Formula & Symmetry & Case & Theory & Remark & Result & lab value \\
\hline
Ti5Al11 & P4mm & - & WC & - & DOS near EF (about ±0.4 eV) 0.484 states/eV per atom & - \\
monoclinic TaPt3Se8 & C2/m & at 6 GPa & r²SCAN+D3(BJ) & - & DOS near EF (about ±0.4 eV) 0.312 states/eV per atom & - \\
VMo2Si3C6 & P3m1 & - & SCAN & - & DOS near EF (about ±0.4 eV) 0.299 states/eV per atom & - \\
Fe9Se8 & Fm-3m & - & OFR2 & doubtful & DOS near EF (about ±0.4 eV) 0.927 states/eV per atom; spin polarization P close to the Fermi level -39.22 %; max. atomic spin moment ms 2.045 μB & - \\
orthorhombic Mn4GaAl3 & Pmmm & spins ferromagnetic & WC & - & DOS near EF (about ±0.4 eV) 0.594 states/eV per atom; spin polarization P close to the Fermi level -33.07 %; max. atomic spin moment ms 2.461 μB & - \\
cubic Rh2AgGe & Pm-3m & - & WC & - & DOS near EF (about ±0.4 eV) 0.574 states/eV per atom & - \\
tetragonal BaTa4C6 & P4/mmm & on the lattice of BaTa4O6 & WC & - & DOS near EF (about ±0.4 eV) 0.544 states/eV per atom & - \\
orthorhombic MgV2O4 & Cmcm & spins ferromagnetic & BEEF-vdW & - & DOS near EF (about ±0.4 eV) 0.628 states/eV per atom; spin polarization P close to the Fermi level 82.64 %; max. atomic spin moment ms 1.599 μB & MgV2O4 (tetragonally distorted spinel, I-4m2): ordered moment 0.47 μB (for V, neutron diffraction) \\
Mo2NbSnS8 & Amm2 & -1.6% uniaxial strain along [001] & DFT-LDA & - & DOS near EF (about ±0.4 eV) 0.459 states/eV per atom & - \\
monoclinic Hf5TiRh8In2 & P2/m & +2.4% biaxial strain in the (100) plane, other dimensions held & r2SCAN meta-GGA & - & DOS near EF (about ±0.4 eV) 0.636 states/eV per atom; E_strain 21.37 meV atom⁻¹; ⟨σ∥⟩ (tension positive) 7.901 GPa & - \\
triclinic Si6CSn4Ge & P1 & - & BLYP & - & DOS near EF (about ±0.4 eV) 0.080 states/eV per atom & - \\
trigonal In3AsSb2 & P-3m1 & P3m1 order with 17% unlike pairs & MS-PBEl & doubtful: a label or description may not fit the structure that was computed & DOS near EF (about ±0.4 eV) 0.521 states/eV per atom & - \\
Mg2ZnBN3 & I4/mmm & - & vdW-DF2 & - & DOS near EF (about ±0.4 eV) 0.123 states/eV per atom & - \\
cubic NpPd3 & Pm-3m & - & DFT-LDA & - & DOS near EF (about ±0.4 eV) 2.095 states/eV per atom; max. atomic spin moment ms 3.167 μB & ordered moment 2 μB (AuCu3 type, for Np, neutron diffraction or Mössbauer) \\
WTiSn2Se8 & C2/m & - & OFR2 & - & DOS near EF (about ±0.4 eV) 0.490 states/eV per atom & - \\
ZrTaMo2S8 & Pmm2 & - & r2SCAN meta-GGA & - & DOS near EF (about ±0.4 eV) 0.469 states/eV per atom & - \\
tetragonal Sc2Co4SnGe & P4/nmm & - & r²SCAN+rVV10 & - & DOS near EF (about ±0.4 eV) 0.459 states/eV per atom; spin polarization P close to the Fermi level 25.94 %; max. atomic spin moment ms 0.940 μB & - \\
Nb4TeS7 & P3m1 & +1.12% shear strain between [11-20] and [0001] & r²SCAN+D3(BJ) & - & DOS near EF (about ±0.4 eV) 0.520 states/eV per atom; E_strain 0.112 meV atom⁻¹; shear stress 0.166 GPa & - \\
orthorhombic MgSc5Ni3Ag3 & Imm2 & - & HSE12s & - & DOS near EF (about ±0.4 eV) 0.537 states/eV per atom & - \\
hexagonal TaMoCN & P63mc & P3m1 order with 25% unlike pairs & r²SCAN-L & doubtful: a label or description may not fit the structure that was computed & DOS near EF (about ±0.4 eV) 0.470 states/eV per atom & - \\
triclinic Al5GaAs5Se & P1 & on the lattice of ScAl5As5Se & HSE06 hybrid DFT & - & DOS near EF (about ±0.4 eV) 0.253 states/eV per atom & - \\
monoclinic AgPb2As3 & Cc & on the lattice of AgGe2As3 & TASK & - & DOS near EF (about ±0.4 eV) 0.397 states/eV per atom & - \\
rhombohedral InAl6P6Sb & R3m & on the lattice of GaAl6P6Sb & GGA-PBEsol & - & DOS near EF (about ±0.4 eV) 0.060 states/eV per atom & - \\
monoclinic Ga5AlN2As4 & Cm & +1.5% uniaxial strain along [001] & r2SCAN meta-GGA & - & DOS near EF (about ±0.4 eV) 0.025 states/eV per atom; E_strain 1.917 meV atom⁻¹; applied uniaxial stress (σ > 0 for tension) 2.213 GPa & - \\
triclinic Cr4SbP7 & P1 & at 20 GPa & mTASK & - & DOS near EF (about ±0.4 eV) 0.249 states/eV per atom & - \\
orthorhombic WNi2Si3 & Pmc21 & -1.5% biaxial strain in the (100) plane & r2SCAN meta-GGA & - & DOS near EF (about ±0.4 eV) 0.214 states/eV per atom; E_strain 5.411 meV atom⁻¹; ⟨σ∥⟩ (tension positive) -4.519 GPa & - \\
MgTi2O4 & Fd-3m & -1.2% uniaxial strain along [111] & GGA-PBEsol & - & DOS near EF (about ±0.4 eV) 0.573 states/eV per atom; E_strain 0.935 meV atom⁻¹; applied uniaxial stress (σ > 0 for tension) -2.188 GPa & - \\
Ga3B4N6As & R3m & on the lattice of Al3B4N6As & vdW-DF-C09 & - & DOS near EF (about ±0.4 eV) 0.038 states/eV per atom & - \\
tetragonal Cr4ZnGa & P4/nmm & - & r²SCAN+rVV10 & not the ground state; doubtful: the cells may be in different spin or electronic states, so their differences needn't come from the stated change & DOS near EF (about ±0.4 eV) 0.440 states/eV per atom & - \\
monoclinic C6H8As2O4 & P21/c & - & rVV10 & - & DOS near EF (about ±0.4 eV) 0.039 states/eV per atom & - \\
tetragonal MgCdY6Si4 & P4/mmm & on the lattice of MgCdY6Al4 & HSE12 & - & DOS near EF (about ±0.4 eV) 0.570 states/eV per atom & - \\
tetragonal Ba4Co4SiGe3 & I4mm & - & optB88-vdW & - & DOS near EF (about ±0.4 eV) 0.763 states/eV per atom & - \\